Calculated properties

Q: What does AM05 give for α-GaN?
A: The mean atomic volume is 11.3 Å³/atom.
Experiment gives it a volume of 11.52 Å³/atom (diffraction).

Task: estimate the r2SCAN result for tetragonal CsO2.
Answer: mean atomic volume 23.1 Å³/atom
Experimentally, it has a volume of 24.55 Å³/atom (diffraction).

Q: What does r2SCAN give for Li3Au (Fm-3m) (uniaxial [001] strain of -3%)?
A: The mean atomic volume is 15.3 Å³/atom.
When unstrained Li3Au (Fm-3m) is measured, the volume is 15.64 Å³/atom (diffraction).

Q: What does LDA give for CdCSe3 (R-3c)?
A: The mean atomic volume is 21.8 Å³/atom.